Compound & Symmetry & System & Functional & Remark & Result & measured \\
\hline
LaAu$_2$GeSb & P4/nmm & in the unit cell of LaPd$_2$GeSb & DFT-HSE06 & - & average DOS within approximately ±0.2 eV of the Fermi level 0.195 states/eV per atom & - \\
Cs3In3As2 & R-3m & - & MACE-MPA-0 (machine-learned potential) & - & Voigt–Reuss–Hill shear modulus 8.24 GPa; E$_{VRH}$ 20.66 GPa; elastic stiffness c11 27.92 GPa; elastic stiffness c12 12.36 GPa; elastic stiffness c13 7.13 GPa; elastic stiffness c33 19.97 GPa & - \\
Hf$_3$S$_2$Se$_2$Te$_2$ & P3m1 & - & HSE12 & doubtful & theoretical band-gap energy 0.26 eV & - \\
thortveitite-type In$_2$Si$_2$O$_7$ & - & ε$_{biax}$ = -3% in the (010) plane & DFT-HSE06 & - & a-axis lattice constant 6.439 Å; b 8.942 Å; c-axis lattice parameter 4.576 Å; ρ 5.144 g/cm^3; mean nearest-neighbour distance 1.707 Å; shortest Si nearest-neighbour distance 1.594 Å & In2Si2O7 (C2/m): a = 6.626, b = 8.604, c = 4.707 Å (single crystal, 300 K, single-crystal X-ray diffraction, on the paper's own axes); unstrained In2Si2O7 (C2/m): density = 5112 kg/m³ \\
PdIrNi2Ge2 & P-6m2 & - & RPA@r2SCAN & - & heat of formation -0.20 eV atom⁻¹ & - \\
Cs$_2$AuP & Cmcm & - & DFT-HSE06 & - & theoretical E$_g$^dir 1.454 eV; Voigt–Reuss–Hill shear modulus 4.87 GPa; E$_{VRH}$ 13.34 GPa; ν$_H$ 0.371; polycrystalline P-wave velocity 2.030 km/s; speed of sound (shear waves, polycrystal) 0.920 km/s & - \\
Li$_2$CdSi & F-43m & - & DFT-HSE06 & - & theoretical E$_g$^dir 1.302 eV & - \\
HfTiZr$_4$Si$_4$ & P4/m & ε$_{biax}$ = +2% in the (001) plane & PET-OMat-S (machine-learned potential) & - & elastic strain energy 10.02 meV/atom; direction-averaged in-plane stress σ$_{ip}$ (positive for tension) 4.344 GPa & - \\
TiNb$_5$NiPt & Pmm2 & ε$_{biax}$ = -1.5% in the (100) plane & DFT-HSE06 & - & average DOS within approximately ±0.2 eV of the Fermi level 0.473 states/eV per atom; elastic strain energy 9.933 meV/atom; direction-averaged in-plane stress σ$_{ip}$ (positive for tension) -6.827 GPa & - \\
AmCl2 & P21/c & - & DFT-HSE06 & - & magnetic moment per atom 2.33 Bohr magnetons per atom & - \\
NbHfPt2S8 & C2/m & - & r2SCAN+SOC & - & average DOS within approximately ±0.4 eV of the Fermi level 0.232 states/eV per atom & - \\
Gd$_2$Sn$_2$O$_7$ & C2/m & - & EV93 & - & maximum atom-resolved spin moment 6.755 μB & Gd2Sn2O7 (pyrochlore, Fd-3m): ordered moment = 6 μB (for Gd, 0.1 K, powder neutron diffraction) \\